- HfPbO4 (space group P-4m2), using the HfZrO4 cell parameters: PBE wavenumber of the lowest-lying optical phonon at the Brillouin zone centre (negative if imaginary) 85.41 cm-1
- MoPt2Si3 (space group Pmc21), +3% uniaxial strain along [100]: r2SCAN average DOS within approximately ±0.4 eV of the Fermi level 0.191 states/eV per atom, energy relative to the unstrained structure 9.903 meV per atom, uniaxial stress σ (positive in tension) 7.110 GPa
- CuInO3 (space group R3m), under uniaxial strain of -0.8% in the [0001] direction: PBEsol volume per atom 11.3 Å3/atom
- cubic cadmium(II) selenide (space group F-43m): PET-OMAD-S (machine-learned potential) arithmetic mean of the Voigt and Reuss shear moduli 14.28 GPa, VRH Young's modulus 39.20 GPa, stiffness matrix element C11 61.79 GPa, stiffness matrix element C12 45.74 GPa, stiffness matrix element C44 21.01 GPa, Poisson's ratio (Hill) 0.372; vs experiment: CdSe (F-43m): Young's modulus 53 GPa (film, on GaSb (211)B substrate, nanoindentation); CdSe (P63mc): shear modulus 15 GPa (polycrystal, 298 K), Poisson's ratio 0.38 (polycrystal, 295 K, from pulse-echo speeds of sound)